DFT results

Formula; Space group; Case; Theory; Remark; Result; experiment
RbNaH2O2; Pm; -; PBE0; -; calculated smallest direct gap 4.873 eV; -
ordered Ba0.5Sr0.5ZrO3; Cmcm, #63; (001) in-plane biaxial strain of +1.6%; mBJ; -; calculated band gap 4.28 eV; -
Pt5RuGe2Si; Pm, #6; (100) in-plane biaxial strain of -2%; PBE; -; "longest distance from Si to its first shell of neighbours 2.593 Å; strain normal to the (100) plane 2.994 %"; -
NbZrSn2O8; P-4m2, #115; -; optB88-vdW; -; calculated band gap 0.00 eV; -
Sr2BiTaO6; Amm2; +1% biaxial strain in the (010) plane; WC; -; volume 16.9 Å³/atom; -
O3-NaCoO2; R-3m, #166; -; HSE06; -; calculated smallest direct gap 4.226 eV; -
Sc2Ni2SnS; R3m, #160; (0001) in-plane biaxial strain of +1%; PBEsol; doubtful; density of states within about 0.2 eV of the Fermi level 0.134 states/eV per atom; -
ordered Sn0.25Ge0.75Te; Cm, #8; (001) in-plane biaxial strain of -1.5%; MS2; doubtful: the gap is so narrow that the bands may be inverted; mean electron effective mass 0.24 m_e; -
Co3Ni; P2/m, #10; uniaxial [001] strain of +1%; EAM (force field); -; volume 11.2 Å³/atom; -
Mg3Fe2Ga; Fd-3m, #227; -; PBE; -; volume 17.1 Å³/atom; -
Ag2MgGeS4; Aem2; -; MACE-MPA-0+D3(BJ) (machine-learned potential); -; volume 22.0 Å³/atom; -
LaScO3; R-3c, #167; external pressure of 3 GPa; LDA; -; calculated band gap 3.98 eV; LaScO3 (Pnma) at ambient pressure: band gap = 6.0 eV (onset of optical conductivity)